First-principles data

| formula | symmetry | case | theory | remark | highest-frequency Γ mode without LO–TO splitting [1/cm] | experimental value |
|---|---|---|---|---|---|---|
| CrMoN2 | R-3m, #166 | - | SevenNet-0 (machine-learned potential) | not the ground state; without LO-TO splitting | 662 | - |
| Cr3GaN | Pm-3m, #221 | lattice parameters set to Co3GaN values | DFT-PBEsol | without LO-TO splitting | 777 | - |
| wurtzite cadmium monoxide | P6_3mc, #186 | - | PET-OMat-S (machine-learned potential) | without LO-TO splitting | 428 | CdO (rocksalt, Fm-3m): highest zone-centre phonon 262 cm⁻¹ (infrared measurements) |
| HgCd2S2Se | P3m1 | - | Stillinger-Weber (force field) | without LO-TO splitting | 359 | - |
| ordered W0.5Mo0.5S3 | Pmma, #51 | - | PET-OMAD-S (machine-learned potential) | doubtful: it relaxed to a cell whose proportions differ from the given one's by over 8%; without LO-TO splitting | 528 | - |
| ReSSe | P-3m1 | - | PBE+D3(BJ) | without LO-TO splitting | 378 | - |
| In2GaAlO6 | R3 | - | DFT-PBE | without LO-TO splitting | 629 | - |
| MnPtSb | F-43m, #216 | - | AM05 | without LO-TO splitting | 181 | - |
| ScPb2NbO6 | Amm2, #38 | (001) in-plane biaxial strain of +1% | DFT-PBEsol | without LO-TO splitting | 712 | - |
| Ga2AlAs3 | I-4m2, #119 | - | MACE-MPA-0 (machine-learned potential) | without LO-TO splitting | 337 | - |
| NiMoP2 | P63/mmc | -1.2% uniaxial strain along [0001] | DFT-PBE | without LO-TO splitting | 385 | - |
| ScInGaBN4 | P2/m, #10 | - | PET-OMat-S (machine-learned potential) | without LO-TO splitting | 1601 | - |
| ordered Hf0.25Zr0.5Ti0.25Si2 | Cm, #8 | - | PET-MAD-S 1.6 (machine-learned potential) | without LO-TO splitting | 451 | - |
| Ti2Ag | I4/mmm, #139 | ε_[110] = +3%, uniaxial | DFT (LDA) | without LO-TO splitting | 304 | - |
| TiSnS4 | P-3m1 | +2.4% biaxial strain in the (0001) plane, other dimensions held | PET-MAD-S 1.6+D3(BJ) (machine-learned potential) | without LO-TO splitting | 369 | - |
| zinc-blende Si0.5Ge0.5 | F-43m, #216 | (110) in-plane biaxial strain of +2.4% | PET-OMAD-S (machine-learned potential) | without LO-TO splitting | 393 | Si0.5Ge0.5 (diamond-type random alloy, Fd-3m): highest zone-centre phonon 490 cm⁻¹ (film, 300 K, Raman scattering) |
| Al2PAs | R3m | +1.5% uniaxial strain along [11-20] | GFN1-xTB (tight binding) | without LO-TO splitting | 391 | - |
| Pb2ZnS2Se | P-3m1, #164 | - | PET-OMat-S (machine-learned potential) | without LO-TO splitting | 231 | - |
| HgCl (mercury monochloride) | I4_1/amd, #141 | - | DFT-PBEsol | without LO-TO splitting | 191 | HgCl (I4/mmm): highest zone-centre phonon 270 cm⁻¹ (A1g symmetric Hg-Cl stretch, Raman) |
| Ag3Ga4 | Amm2, #38 | - | PET-MAD-S 1.6 (machine-learned potential) | without LO-TO splitting | 196 | - |
| In6Se7 | P2_1/m, #11 | - | SevenNet-0 (machine-learned potential) | without LO-TO splitting | 206 | - |
| ZrMg | Pm-3m, #221 | - | EAM (force field) | without LO-TO splitting | 314 | - |
| ordered Sn0.25Si0.75 | Pmn2_1, #31 | - | DFT-PBE | without LO-TO splitting | 471 | - |
| As2SeTe2 | - | isolated sheet | PET-OMat-S (machine-learned potential) | without LO-TO splitting | 220 | - |
| LiMgC12 | P6/mmm, #191 | - | DFT-r2SCAN | without LO-TO splitting | 1465 | - |
| NaCl-type rubidium bromide | - | - | DFT-PBE | without LO-TO splitting | 81 | RbBr (Fm-3m): highest zone-centre phonon 88 cm⁻¹ (film, far-infrared transmission) |
| NiAs-type titanium monosulphide | - | (0001) in-plane biaxial strain of +0.75% | PET-OMAD-S (machine-learned potential) | without LO-TO splitting | 351 | - |
| NbS2 (niobium(IV) sulfide) | - | isolated sheet | DFT-PBEsol | without LO-TO splitting | 389 | - |
| Cs2Rb2Cl3Br | P4mm | - | PET-MAD-S 1.6 (machine-learned potential) | without LO-TO splitting | 142 | - |
| CuAu-ordered In0.5Ga0.5Sb | P-4m2, #115 | (001) in-plane biaxial strain of -0.5% | DFT (LDA) | without LO-TO splitting | 210 | - |
| GaB3N3P | Pmm2, #25 | - | MACE-MPA-0+D3(BJ) (machine-learned potential) | without LO-TO splitting | 1100 | - |
| V6AuSi | Pm-3, #200 | - | MACE-MPA-0 (machine-learned potential) | without LO-TO splitting | 296 | - |